Simulation summary

* InGa7As8 in No. 1: PBEsol cell parameter a 7.766 Å, length of lattice vector b 8.055 Å, lattice parameter c 12.54 Å
* InGaS2 in No. 156: PBE+D3(BJ) cell parameter a 3.725 Å, lattice parameter c 15.77 Å, ρ 4.357 g cm⁻³, mean nearest-neighbor separation 2.442 Å, average interlayer spacing 7.885 Å
* chalcopyrite zinc tin phosphide, Sb_{Sn}, 1/8 substitution: r²SCAN cell parameter a 5.665 Å, lattice parameter c 11.33 Å, mean distance between the dopant and its 4 nearest neighbours 2.609 Å, change in cell volume per atom 0.685 %
* NbMoN2 in No. 187: r²SCAN cell parameter a 2.940 Å, lattice parameter c 5.529 Å
* Ru2GeSi in No. 123: r²SCAN cell parameter a 2.959 Å, lattice parameter c 5.953 Å
* SnGe5N8 in No. 166, C_{N} (next to 4 Ge), 1/16 substitution: LDA cell parameter a 5.867 Å, lattice parameter c 14.62 Å, mean distance between the dopant and its 4 nearest neighbours 2.032 Å, change in cell volume per atom 0.884 %
* lithium iron arsenide (LiFeAs) in No. 129, Sn_{As}, 1/8 substitution: PBE cell parameter a 3.694 Å, lattice parameter c 6.520 Å, mean distance between the dopant and its 4 nearest neighbours 2.610 Å, change in cell volume per atom 1.690 %
* La2Co2AlAs in P4mm: PBE cell parameter a 4.214 Å, lattice parameter c 7.114 Å
* xenotime yttrium phosphate: r²SCAN cell parameter a 6.904 Å, lattice parameter c 6.026 Å [lab value: a = 6.885, c = 5.982 Å]
* Mg17Tl6Al6 in C2: LDA cell parameter a 15.03 Å, length of lattice vector b 10.68 Å, lattice parameter c 10.67 Å
* Cu2InAlSe4 in No. 82: PBE cell parameter a 5.761 Å, lattice parameter c 11.49 Å
* Hf4C3N in No. 166: PBEsol cell parameter a 3.246 Å, lattice parameter c 31.72 Å, ρ 13.15 g cm⁻³, mean nearest-neighbor separation 2.270 Å, separation of the closest pair of atoms 2.247 Å
* ZrNCl in R-3m: PBE+D3(BJ) cell parameter a 3.593 Å, lattice parameter c 27.49 Å [lab value: a = 3.605, c = 27.672 Å (single crystal, single-crystal X-ray diffraction)]
* GaAl3N4 in No. 215, Zn_{Al}, 1/12 substitution: PBEsol cell parameter a 4.419 Å, mean distance between the dopant and its 4 nearest neighbours 2.002 Å, change in cell volume per atom 0.823 %
* ferroelectric LiTaO3 in R3c: PBEsol cell parameter a 5.144 Å, lattice parameter c 13.78 Å [lab value: a = 5.143 Å (298 K)]
* Fe3Co2Ni3 in No. 115, Zn_{Ni} (site 1 of 3), dopant: Zn, 16.7%: PBEsol cell parameter a 3.481 Å, lattice parameter c 7.169 Å, mean distance between the dopant and its 12 nearest neighbours 2.512 Å, change in cell volume per atom 1.435 %
* rock-salt barium sulfide, N_{S}, dopant: N, 6.25%: PBE cell parameter a 6.392 Å, mean distance between the dopant and its 6 nearest neighbours 3.068 Å, change in cell volume per atom -1.667 %
* SrGaGeH in No. 156, Bi_{Sr}, 1/9 substitution: PBEsol cell parameter a 4.225 Å, lattice parameter c 4.876 Å, mean distance between the dopant and its 3 nearest neighbours 2.539 Å, change in cell volume per atom 0.436 %
* CsCuCl2Br in No. 63: PBEsol cell parameter a 7.228 Å, length of lattice vector b 12.42 Å, lattice parameter c 6.004 Å, ρ 4.278 g cm⁻³, mean nearest-neighbor separation 2.665 Å, separation of the closest pair of atoms 2.382 Å
* Mo2SeSTe2, sheet: PBEsol cell parameter a 3.346 Å, mean nearest-neighbor separation 2.521 Å, separation of the outermost nuclei along the surface normal 3.526 Å, mean nearest-neighbour (NN) distance of selenium for a coordination number of 3 2.535 Å, mean nearest-neighbour (NN) distance of sulfur for a coordination number of 3 2.405 Å
* Ru2CoSn in No. 225, Mn_{Ru}, 1/16 substitution: PBE cell parameter a 6.197 Å, mean distance between the dopant and its 8 nearest neighbours 2.657 Å, change in cell volume per atom -0.043 %
* La3Y, (0001) film, thickness ≈ 9 Å: PBE cell parameter a 7.506 Å, mean nearest-neighbor separation 3.644 Å, separation of the outermost nuclei along the surface normal 5.916 Å
* titanium orthosilicate (TiSiO4) in No. 3: PBEsol cell parameter a 5.817 Å, length of lattice vector b 5.332 Å, lattice parameter c 9.231 Å
* SiC in P3m1, P substituting for Si (site 3 of 5), 1 in 20: r²SCAN cell parameter a 3.075 Å, lattice parameter c 12.55 Å, mean distance between the dopant and its 4 nearest neighbours 1.831 Å, change in cell volume per atom -0.522 %